Computed values

## ZnSiO3 (space group C2/m)
rigid-ion Morse (force field) results
remark: doubtful: it relaxed to a cell whose proportions differ from the given one's by over 8%
volume: 10.8 Å³ per atom
experimental value: ZnSiO3 (C2/c): volume 11.05 Å³/atom (diffraction)

## Al₂SeS (space group P3̄m1)
PBE+D3(BJ) results
volume: 22.9 Å³ per atom

## Al₂Sn (space group Immm), +1.6% isotropic strain within the (010) plane
PET-OMAD-S (machine-learned potential) results
volume: 20.2 Å³ per atom

## β-silicon nitride, initial structure: P63
PBE results
volume: 10.7 Å³ per atom
experimental value: volume 10.39 Å³/atom (200 K, diffraction)

## cadmium antimonide (space group Pmmm)
PET-OMat-S (machine-learned potential) results
remark: doubtful: it relaxed to a cell whose proportions differ from the given one's by over 8%
volume: 27.1 Å³ per atom
experimental value: CdSb (Pbca): volume 28.46 Å³/atom (diffraction)

## SnGeSi₂O₈ (space group Cmm2), uniaxial strain ε = -3% along [100]
rigid-ion Morse (force field) results
volume: 9.3 Å³ per atom

## PbSiGe₂ (space group P3m1), +1.5% isotropic strain within the (0001) plane
PET-MAD-S 1.6 (machine-learned potential) results
volume: 27.0 Å³ per atom

## MoWTi₂Si₄ (space group Pmm2), -3% isotropic strain within the (001) plane
PBEsol results
volume: 14.1 Å³ per atom

## AlGaP₂ (space group P4̄m2)
PET-MAD-S 1.6 (machine-learned potential) results
volume: 20.4 Å³ per atom

## MoW₃O₁₂ (space group I4mm), at 3 gigapascals
PBEsol results
volume: 13.7 Å³ per atom

## TiWSSe₃ (space group P3m1), -3% isotropic strain within the (0001) plane
PBE+D3(BJ) results
volume: 18.8 Å³ per atom

## Co₂GeSi (space group Pmma)
PET-OMat-S (machine-learned potential) results
volume: 12.2 Å³ per atom

## fct FePt
EAM (force field) results
volume: 12.8 Å³ per atom
experimental value: volume 13.80 Å³/atom (diffraction)

## Ti₃HfSi₄ (space group Pmc2₁)
r2SCAN results
volume: 15.4 Å³ per atom

## Cd2AsCl (space group R3m)
optB88-vdW results
volume: 29.0 Å³ per atom

## NiRu (space group R3̄m)
PET-MAD-S 1.6 (machine-learned potential) results
volume: 12.1 Å³ per atom